{"formula": "1T-SnSe2", "sg": "P-3m1, trigonal", "measured": "volume 25.74 Å³/atom (diffraction)", "xc": "HSE06+D3", "mean atomic volume [Å³ per atom]": 24.6}
{"formula": "LaMnSbO6", "sg": "P312", "xc": "r²SCAN", "mean atomic volume [Å³ per atom]": 13.2}
{"formula": "rhombohedral Sn3(PO4)F3", "sg": "R3, rhombohedral", "measured": "volume 17.34 Å³/atom (diffraction)", "xc": "HSE", "mean atomic volume [Å³ per atom]": 18.4}
{"formula": "monoclinic Ho2Re2C3", "sg": "C2/m, monoclinic", "xc": "r²SCAN", "mean atomic volume [Å³ per atom]": 14.0}
{"formula": "monoclinic Te2O5", "sg": "P2_1, monoclinic", "measured": "volume 13.85 Å³/atom (diffraction)", "xc": "r2SCAN+rVV10", "mean atomic volume [Å³ per atom]": 13.8}
{"formula": "orthorhombic Hf3GaN", "sg": "Cmcm, orthorhombic", "xc": "r²SCAN", "mean atomic volume [Å³ per atom]": 16.3}
{"formula": "trigonal BaGeTeO6", "sg": "P312, trigonal", "xc": "r²SCAN", "mean atomic volume [Å³ per atom]": 14.7}
{"formula": "orthorhombic TmRhGe", "sg": "Pnma, orthorhombic", "xc": "r²SCAN", "mean atomic volume [Å³ per atom]": 18.0}